Simulation summary

| crystal | space group | theory | result | expt. |
|---|---|---|---|---|
| Ca2Al3Ge | R-3m, No. 166 | r2SCAN+rVV10 | magnetization M 0.00 μ_B/atom | - |
| Nb3Te2 | I4/mmm, No. 139 | r2SCAN+rVV10 | compression modulus 65 GPa | - |
| Pr12Ni6Ge | Im-3 | anisotropic Eliashberg theory in r2SCAN | anisotropic Eliashberg T_c (r2SCAN, with any spin-orbit correction) 6.9 K | - |
| NaBeSb | P6_3/mmc, No. 194 | r2SCAN+rVV10 | V/N 22.7 Å^3/atom | volume 23.10 Å³/atom (diffraction) |